DFT results

compound & symmetry & system & method & remark & result & experiment \\
\hline
TiWO$_5$ (titanium tungsten oxide) & Pmn2$_1$ & - & PET-MAD-S 1.6 (machine-learned potential) & - & bulk modulus K 142 GPa & - \\
Al$_2$B$_2$N$_3$P & P3m1 & - & PBEsol & - & CBM effective mass 0.56 m_e & - \\
wurtzite lithium bromide & - & uniaxial [1$\bar{1}$00] strain of -3% & PET-MAD-S 1.6 (machine-learned potential) & - & cell volume per atom 24.7 Å³/atom & unstrained LiBr (Fm-3m): volume 20.81 Å³/atom (diffraction) \\
TaPtAl$_2$ intermetallic & Pmc2$_1$ & uniaxial [001] strain of +1% & PBEsol & - & cell volume per atom 15.7 Å³/atom & - \\
Sn$_3$Ge$_5$Se$_7$Te & Pm & +3.6% [100]/[010] shear strain & HSE06@PBE & doubtful: the k-points may have missed a band edge, or a crossing of bands & calculated electronic band gap 0.99 eV & - \\
WC-type niobium mononitride & - & - & TPSS & - & mean density of states in a window of roughly ±0.2 eV centred on E$_F$ 0.102 states/eV per atom & - \\
Al$_2$AsSb & P3m1 & - & r2SCAN & - & calculated smallest direct gap 0.754 eV & - \\
elemental gallium & Cmce & biaxial ε$_∥$ = -2.4%, (001) plane & SevenNet-0 (machine-learned potential) & doubtful: it relaxed to a cell whose proportions differ from the given one's by over 8% & cell volume per atom 20.1 Å³/atom & unstrained Ga (Cmce): volume 19.47 Å³/atom (diffraction) \\
SiCO$_4$ & Cmmm & at p = 4 GPa & HSE06@PBE & - & calculated electronic band gap 4.28 eV & - \\
YBiV2O8 & I-4 & - & PBEsol & - & formation energy from the elements -2.57 eV per atom & - \\
TiSiP2I2 & Pm & at 0.5 GPa & LDA & - & mean density of states in a window of roughly ±0.2 eV centred on E$_F$ 0.310 states/eV per atom & - \\
silver(I) metaphosphate & R3m & - & r2SCAN & doubtful & c 7.872 Å & - \\
TaSbS5 & Amm2 & - & r2SCAN & - & calculated electronic band gap 0.00 eV & - \\
CoNiAl$_2$ intermetallic & P4/mmm & biaxial ε$_∥$ = -3.6%, (110) plane & LAK & - & mean density of states in a window of roughly ±0.2 eV centred on E$_F$ 0.252 states/eV per atom; average electron speed at the Fermi level 7.150 10⁵ m/s; spin polarization P close to the Fermi level 23.37 %; highest spin moment of any atom 1.166 Bohr magnetons & - \\
FeMn$_2$Sn intermetallic & Fm$\bar{3}$m & - & PET-OMat-S (machine-learned potential) & - & isotropic shear modulus μ (Hill approximation) 30.26 GPa; polycrystalline Young's modulus (Hill) 84.68 GPa; elastic constant C$_{11}$ 142.8 GPa; elastic constant C$_{12}$ 138.1 GPa; elastic constant C$_{44}$ 89.80 GPa; ν$_{VRH}$ 0.399 & - \\
Nb$_4$AsP$_3$ & Cm & - & PET-MAD-S 1.6 (machine-learned potential) & - & total energy with respect to the C2-ordered phase -4.904 meV/atom & - \\
Fe3Co2Ni7 & P-4m2 & - & PBEsol & - & a-axis lattice constant 3.502 Å; c 10.36 Å; D$_{calc}$ 9.101 g/cc; average nearest-neighbor distance ⟨d$_{NN}$⟩ 2.451 Å & - \\
trigonal tellurium & P3$_1$21 & - & PBEsol+D3(BJ) & - & cell volume per atom 30.0 Å³/atom & volume 34.00 Å³/atom (diffraction) \\
LiF & Fm-3m & at 20 GPa & r2SCAN & - & a-axis lattice constant 3.753 Å; D$_{calc}$ 3.260 g/cc; average nearest-neighbor distance ⟨d$_{NN}$⟩ 1.876 Å; min. Li–1NN distance 1.876 Å; longest center-to-vertex distance in the Li coordination polyhedron 1.876 Å; volumetric strain -16.11 % & LiF (Fm-3m) at ambient pressure: a = 4.017 Å, density 2.64 g/cm³ (single crystal, 295.4 K) \\
Zr$_2$Cd$_2$P$_3$Cl$_3$ & C2/m & uniaxial [001] strain of +3% & PET-OMAD-S+D3(BJ) (machine-learned potential) & - & energy difference ΔE with respect to the unstrained lattice 4.996 meV/atom; uniaxial tensile stress (negative in compression) 2.436 GPa & - \\
ZrWAl$_6$ intermetallic & C2/m & - & PBEsol & - & mean density of states in a window of roughly ±0.2 eV centred on E$_F$ 0.285 states/eV per atom & - \\
CsRbPtCl$_6$ (cesium rubidium platinum chloride) & F$\bar{4}$3m & at p = 8 GPa & PBEsol & - & directionally averaged hole effective mass (harmonic mean) 2.248 m_e & - \\
Zn$_2$CdMgSi$_2$O$_8$ & C2 & biaxial ε$_∥$ = -0.5%, (010) plane & WC & - & directionally averaged hole effective mass (harmonic mean) 3.089 m_e & - \\
MnFeNi$_2$ intermetallic & Pmmm & keeping the MnFePt$_2$ lattice & optB86b-vdW & - & magnetization M 0.00 μB/atom & - \\
Ta$_6$CAsN$_4$ & Pm & uniaxial [100] strain of +1% & PBE & - & a-axis lattice constant 5.502 Å; lattice constant b 6.003 Å; c 5.462 Å; D$_{calc}$ 13.04 g/cc; average nearest-neighbor distance ⟨d$_{NN}$⟩ 2.128 Å; min. Ta–1NN distance 2.023 Å & - \\
NbW3Se8 & Imm2 & -4.5% uniaxial strain along [001] & GFN1-xTB (tight binding) & - & calculated electronic band gap 0.00 eV & - \\
MnTe & P63/mmc & +3% biaxial strain in the (11-20) plane & r2SCAN & - & highest spin moment of any atom 4.065 Bohr magnetons & MnTe (P63/mmc): ordered moment 4.62 μB (for Mn, at 2 K, by neutron diffraction, on a single crystal) \\
RuPtNi$_2$Al$_8$ intermetallic & C2 & - & r2SCAN & doubtful: it includes the strain energy of another functional's geometry & formation energy from the elements -0.52 eV per atom & - \\
rock-salt magnesium sulphide & Fm$\bar{3}$m & at p = 5 GPa & PBE & - & average high-frequency dielectric constant 5.378; static refractive index n(0) averaged over directions 2.319; optical birefringence (extraordinary minus ordinary) 0.000 & MgS (Fm-3m) at ambient pressure: refractive index 2.268 (at 589 nm, 298 K); MgS (rock-salt, Fm-3m) at ambient pressure: electronic permittivity 5.11 \\
GaAlP2 & P-4m2 & - & r2SCAN & - & lowest q = 0 optical phonon frequency ν$_{opt}$ (minus sign if imaginary) 131.1 cm-1 & - \\
hcp ruthenium metal & P6$_3$/mmc & +3% biaxial strain parallel to (10$\bar{1}$0), zero out-of-plane strain & GFN1-xTB (tight binding) & without LO-TO splitting & highest optical phonon frequency at Γ 136 cm-1 & - \\
WV3Se2Te6 & P3m1 & - & LAK & - & mean density of states in a window of roughly ±0.4 eV centred on E$_F$ 0.270 states/eV per atom; spin polarization P close to the Fermi level 23.63 %; highest spin moment of any atom 1.388 Bohr magnetons & - \\